When neutral Va_Pd (site 4 of 5) in ScNbPd14 in No. 123 (vs. pure elements, 32 atoms/cell) is calculated with OFR2 (remark: doubtful: it includes the strain energy of another functional's geometry), the energy of formation is 1.67 eV.
When IrCo5Ni4 in P3m1 is calculated with PET-OMat-S (machine-learned potential), the enthalpy of formation is 0.04 eV per atom.
We ran SevenNet-0 (machine-learned potential) on a (110) slab of MnCo5 in No. 123 (10.3 Å slab) and found that its surface formation energy is 2.07 J/m2.
When MgZr2In in No. 123 is calculated with DFT-r2SCAN, the DOS within ~0.4 eV of EF is 0.778 states/eV per atom.
We ran DFT-r2SCAN on neutral Zr_Mn in MnZrO3 in No. 161 (40-atom host supercell) and found that its total spin magnetic moment of the cell is 3 Bohr magnetons and its maximum local spin moment is 4.457 Bohr magnetons.
When a neutral Ta-on-Se antisite in a sheet of TaSe2 (36-atom cell, Se-rich) is calculated with DFT-PBEsol, the energy of formation is 6.01 eV.
We ran PET-OMat-S (machine-learned potential) on a (010) slab of Ca2VO4 in No. 55 (4.6 Å slab) and found that its surface formation energy is 1.27 J/m2.
We ran DFT-r2SCAN on the (100) surface of Fe2Ir in C2/m (4.2 Å film) and found that its surface formation energy is 2.80 J/m2.
When HfZr5TiN7 in Cm is calculated with v2-sregTM, the DOS within ~0.4 eV of EF is 0.349 states/eV per atom.
When Sc5Ge2Te2 in No. 64 is calculated with DFT-r2SCAN, the lattice parameter a is 14.31 Å, the unit-cell edge length b is 7.413 Å and the lattice parameter c is 7.429 Å.
When Pt2CuZn in No. 123 is calculated with optB88-vdW (remark: doubtful: the average over energy may be far from the value at the Fermi level itself, and can even change the other way), the DOS within ~0.4 eV of EF is 0.551 states/eV per atom.
When BaPbHgO2Br2 in No. 8 is calculated with DFT-HSE06, the lattice parameter a is 12.04 Å, the unit-cell edge length b is 4.161 Å and the lattice parameter c is 8.426 Å.
When TiMoGe in No. 62 is calculated with DFT (LDA) (remark: doubtful: it includes the strain energy of another functional's geometry), the enthalpy of formation is -0.51 eV per atom.
When N_S (site 2 of 4) in a sheet of TaMo3S4Se4 (substitution level 1/12) is calculated with vdW-DF-C09 (remark: doubtful: it includes the strain energy of another functional's geometry), the substitution energy E_sub is 1.15 eV.
We ran DFT-r2SCAN on Cu5Sb in No. 12 and found that its calculated VBM–CBM gap is 0.00 eV.
We ran DFT-PBEsol on a (0001) slab of Rh3Al4 in No. 166 (6.7 Å slab) and found that its E_vac − EF is 4.33 eV.
When a 2D sheet of AlIn2Se3 in No. 1 (layer count 1) is calculated with vdW-DF-C09 (remark: doubtful: it includes the strain energy of another functional's geometry), the enthalpy of formation is -0.51 eV per atom.
Experiment gives undoped Fe3Al2Si3 (P-1) a band gap of 0.18 eV (polycrystal, Arrhenius plot of resistivity). We ran RS-DDH on Ga substituting for Al (15-fold site) in Fe3Al2Si3 in P-1 (1 in 8) and found that its calculated largest spacing between adjacent energy levels near the Fermi level is 0.601 eV and its calculated electronic gap between occupied and empty levels is 0.601 eV.
When a (10-10) slab of MgTiN2 in No. 166 (4.3 Å slab) is calculated with r2SCAN+D3(BJ), the surface formation energy is 3.37 J/m2.
We ran DFT-PBEsol on neutral Va_F in NbGaF6 in No. 148 (32-atom host supercell) and found that its average outward displacement of the defect's nearest neighbors is 0.971 Å and its greatest distance moved by any host atom is 1.949 Å.
We ran DFT-HSE06 on a (110) slab of Ca4Mg in No. 114 (19.9 Å slab) and found that its calculated VBM–CBM gap is 0.00 eV.
We ran DFT-r2SCAN on neutral Va_Se (next to 1 Ga and 3 V) in V3CoGaSe8 in No. 160 (vs. pure elements, 26 atoms/cell) (remark: doubtful) and found that its energy of formation is 2.97 eV.
We ran DFT-r2SCAN on a neutral Au vacancy (next to 4 In and 2 Sb) in Au4In3Sb in I4/mmm (32-atom cell, from the pure elements) and found that its energy of formation is 0.46 eV.
When a (11-20) slab of TiVN in No. 156 (7.2 Å slab) is calculated with EV93, the E_vac − EF is 2.91 eV.
We ran DFT-HSE06 on In_Cd in Mg2CdZn2O5 in No. 5 (substitution level 1/4) and found that its calculated largest spacing between adjacent energy levels near the Fermi level is 2.626 eV and its calculated electronic gap between occupied and empty levels is 0.000 eV.
When In_Al (next to 2 Al and 6 Cu) in Ca2Cu7Al3 in No. 10 (substitution level 1/6) is calculated with DFT-r2SCAN, the substitution energy E_sub is 0.39 eV.
When Cl_Se (site 2 of 9) in a sheet of HfSn4SSe9 (substitution level 1/18) is calculated with DFT-HSE06 (remark: doubtful: the k-mesh, or the interpolation on it, may be too coarse), the E_vac − EF is 5.16 eV.
When Nb_Ti (next to 6 N) in TiMoCN in No. 164 (substitution level 1/8) is calculated with DFT-r2SCAN, the DOS within ~0.4 eV of EF is 0.455 states/eV per atom.
We ran DFT-PBEsol on the (100) surface of U2Pt2In in P4/mbm (7.7 Å film) (remark: not the ground state) and found that its E_vac − EF is 3.49 eV.
We ran DFT-HSE06 on neutral Va_Rh in Mg3TiRh4 in No. 123 (32-atom host supercell) and found that its DOS within ~0.4 eV of EF is 0.296 states/eV per atom.
We ran DFT-r2SCAN on Co2Al3 in I4/mmm and found that its B0 is 161 GPa.
When the (110) surface of Tl2GeF6 in Fm-3m (12.0 Å film) is calculated with HSEsol, the E_vac − E_VBM is 8.68 eV.